Calculated properties

Crystal, Space group, Case, measured, Functional, Result
nickel monosilicide, "Pmmn, orthorhombic", -, NiSi (Pnma): volume 12.15 Å³/atom (diffraction), DFT (PBE), atomic volume 11.7 Å^3/atom
Pb3NbPO8, "R3m, rhombohedral", -, -, rev-vdW-DF2, density 7.455 g/cm^3; mean nearest-neighbour distance 1.868 Å; cell parameter a 5.754 Å; c-axis lattice parameter 20.35 Å; mean Nb-site bond distance (CN = 4) 1.843 Å
T2-V5B2Si, -, under uniaxial strain of -2% in the [110] direction, -, DFT (r2SCAN), "D(E) averaged from about 0.4 eV below to about 0.4 eV above EF 0.394 states/eV per atom; strain energy per atom 6.099 meV/atom; σ (uniaxial, tension positive) -8.900 GPa"
GeSi2C3, "P3m1, trigonal", -, -, rev-vdW-DF2, ΔEf 0.54 eV per atom